Hf2NbN [Cmmm]; HSE06; lowest zone-center optical phonon frequency (negative if imaginary) 116.5 cm⁻¹
AsVO4 [I4_1/amd]; LDA; CBM effective mass 0.71 mₑ
Hf4S5Te3 [P3m1], using the Ti4S5Te3 cell parameters; r2SCAN+rVV10; density of states within about 0.4 eV of the Fermi energy 0.258 states/eV per atom
Ru3WTi4 [P4/mmm]; LDA+SOC; density of states within about 0.2 eV of the Fermi energy 0.565 states/eV per atom
GaAuTe2 [I-42d]; PBEsol; incompressibility 55 GPa
LaFe2P2 [I4/mmm], at 6 GPa; vdW-DF2; volume per atom 16.4 Å^3/atom
AlGa3In3As7 [R3m]; MN12-SX; calculated minimum direct band gap 0.400 eV
CsRb2VO4 [I-42m], at 2.5 GPa; DD-RSH-CAM; calculated minimum direct band gap 7.654 eV
CaMgAsO4F [C2/c]; r2SCAN+D3(BJ)-ATM; calculated minimum direct band gap 5.113 eV
Ta2W2Cu [C2/m]; r2SCAN; lowest zone-center optical phonon frequency (negative if imaginary) 73.89 cm⁻¹
Ga2Li2STe3 [C2]; optB88-vdW (remark: doubtful: it includes the strain energy of another functional's geometry); formation energy per atom -0.76 eV per atom
Sn2Au2Ba [I4/mmm]; HSE06 (remark: without LO-TO splitting); highest Γ-point phonon frequency 135 cm⁻¹
YAsO3 [R3m]; LDA; hole conductivity effective mass (directional harmonic mean) 2.168 mₑ; arithmetic mean of the Voigt and Reuss shear moduli 22.40 GPa; aggregate Young's modulus Y (VRH) 61.39 GPa; highest Γ-point phonon frequency of the simulation cell 767.7 cm⁻¹; ν (Hill average) 0.370; longitudinal wave speed cL in a polycrystal 5.041 km s⁻¹
Nb5Pd [Cmmm]; HSE03; density of states within about 0.2 eV of the Fermi energy 0.702 states/eV per atom
FeCuSb [P4/nmm]; LDA; density of states within about 0.2 eV of the Fermi energy 0.616 states/eV per atom; degree of spin polarisation around EF -21.65 %; maximum atom-resolved spin moment 2.234 μ_B; vs experiment: ordered moment = 1.5 μB (for Fe, neutron powder diffraction)
Zn3CdSe3Te [Cm], +3% [001] uniaxial strain, lateral dimensions fixed; rev-vdW-DF2 (remark: doubtful: the gap is so narrow that the bands may be crossed or inverted); calculated band-gap energy 0.10 eV
InGaAl2B2Sb6 [Cm]; vdW-DF3-opt2 (remark: doubtful: it includes the strain energy of another functional's geometry); enthalpy of mixing ΔH_mix from the P3m1 end members InAlBSb3 and GaAlBSb3 4.402 meV/atom
SnSiC [Cm], using the GeSiC cell parameters; PBEsol; density of states within about 0.2 eV of the Fermi energy 0.240 states/eV per atom
PbFeMn2 [F-43m]; PET-OMat-S (machine-learned potential) (remark: not the ground state); lowest zone-center optical phonon frequency (negative if imaginary) 125.7 cm⁻¹
Ti3Ir2CuGaAl2 [Amm2]; SevenNet-l3i5 (machine-learned potential); arithmetic mean of the Voigt and Reuss shear moduli 42.36 GPa; aggregate Young's modulus Y (VRH) 116.6 GPa; ν (Hill average) 0.377; longitudinal wave speed cL in a polycrystal 4.917 km s⁻¹; polycrystalline transverse sound velocity 2.187 km s⁻¹; θD^el 298.6 K
ZrNb2Pd3Zn6 [Imm2]; TM; density of states within about 0.4 eV of the Fermi energy 0.393 states/eV per atom
K4FrBr5 [Immm]; PET-MAD-S 1.6+D3(BJ) (machine-learned potential) (remark: without LO-TO splitting); highest Γ-point phonon frequency 137 cm⁻¹
YLaK2O4 [P2/m], under +2.25% shear between [010] and [001]; r2SCAN+D3(BJ); lowest zone-center optical phonon frequency (negative if imaginary) 87.10 cm⁻¹; mean high-frequency relative permittivity 3.426; orientationally averaged refractive index in the long-wavelength limit 1.851
Sr5MgS6 [C2/m], +2.4% uniaxial strain along [010]; HSE06; volume per atom 26.1 Å^3/atom
Ga4BP4Sb [R3m]; r2SCAN; calculated band-gap energy 0.00 eV
Co3Mn [R-3m]; HISS; calculated band-gap energy 0.00 eV
InZnSr4 [P4/mmm], +1.2% axial strain in the [001] direction; r2SCAN (remark: without LO-TO splitting); highest Γ-point phonon frequency 109 cm⁻¹
Ru4AlSn3 [Im-3m]; SCAN (remark: doubtful: it includes the strain energy of another functional's geometry); formation energy per atom -0.24 eV per atom
Be4Mg2S3Se3 [P3m1]; HSE06; volume per atom 18.4 Å^3/atom
FeB-type TiSi, biaxial ε∥ = +1%, (001) plane; MGGAC; density of states within about 0.2 eV of the Fermi energy 0.264 states/eV per atom
AlNbTi [P6_3/mmc]; LDA; formation energy per atom -0.34 eV per atom
Al4Cu2Ir [Cmmm]; r2SCAN; electron-phonon coupling strength λ 0.236; mean free path of electrons at 300 K 20.34 nm